Computed values

| formula | symmetry | system | method | result | experimental value |
|---|---|---|---|---|---|
| paraelectric lithium metaniobate | R3̄c | at 9 GPa | DFT (PBEsol) | volume 10.1 Å³ per atom | LiNbO3 (R-3c) at ambient pressure: volume 10.29 Å³/atom (diffraction) |
| Si₄C₃Ge | P3m1 | - | rev-vdW-DF2 | lattice constant a 3.044 Å; lattice constant c 13.27 Å; density 3.446 g/cm³; mean distance to the nearest neighbour 1.956 Å | - |
| W₂TaTiN₄ | P3m1 | at 6 GPa | DFT (PBE) | density of states within about 0.2 eV of the Fermi level 0.501 states/eV per atom | - |
| Mg₂SbBr | R3̄m | - | DFT (PBE) | energy of formation -0.66 eV per atom | - |